formula; symmetry; case; method; remark; atomic volume [A^3/atom]; measured
FeRu5Sn6; C2/m, #12; -; HISS; -; 19.2; -
Fr9SbAs2; Immm, #71; -; r2SCAN; -; 49.4; -
C26H18Se2; P-1, #2; -; r²SCAN+D3(BJ); doubtful: the cell isn't fully relaxed; 10.4; volume = 11.06 Å³/atom (292 K, diffraction)
CoPdAu2In; P3m1; -2% uniaxial strain along [0001]; HSE06; -; 18.4; -
Ba2TlPCl2; P-6m2, #187; -; r2SCAN; -; 34.8; -
Ta4Mo3; I4/mmm, #139; under uniaxial strain of +2% in the [100] direction; EAM (force field); -; 17.0; -
gallium(III) oxide (Ga2O3); Pbcn, #60; -; r2SCAN; -; 9.5; Ga2O3 (C2/m): volume = 10.44 Å³/atom (273 K, diffraction)
AuHSe; P-1; -; r²SCAN+D3(BJ); -; 19.6; -
AgHgSI; Pmma, #51; (001) in-plane biaxial strain of +2.4%; PBEsol; doubtful: it relaxed to a cell whose proportions differ from the given one's by over 8%; 28.6; unstrained AgHgSI (Pmma): volume = 29.06 Å³/atom (diffraction)
Cu2HgSnS4; I-4; -; PBEsol; -; 21.0; -
Pb4GaTaO8; Cmmm, #65; -; r2SCAN; -; 14.4; -
CuNbO3; C2/m, #12; -; SevenNet-0 (machine-learned potential); -; 14.5; volume = 13.54 Å³/atom (diffraction)
Zr2N2Te; Immm; +3% biaxial strain in the (001) plane; PBEsol; -; 19.9; -
TaV2Rh3Ni6; C2/m, #12; (100) in-plane biaxial strain of +3%; r2SCAN; -; 12.6; -
RbPbBi; P6_3mc, #186; (11-20) in-plane biaxial strain of +1%; PBEsol; -; 41.9; -
indium(III) phosphide (InP); Pm-3m, #221; -; r2SCAN; -; 20.1; InP (F-43m): volume = 25.41 Å³/atom (diffraction)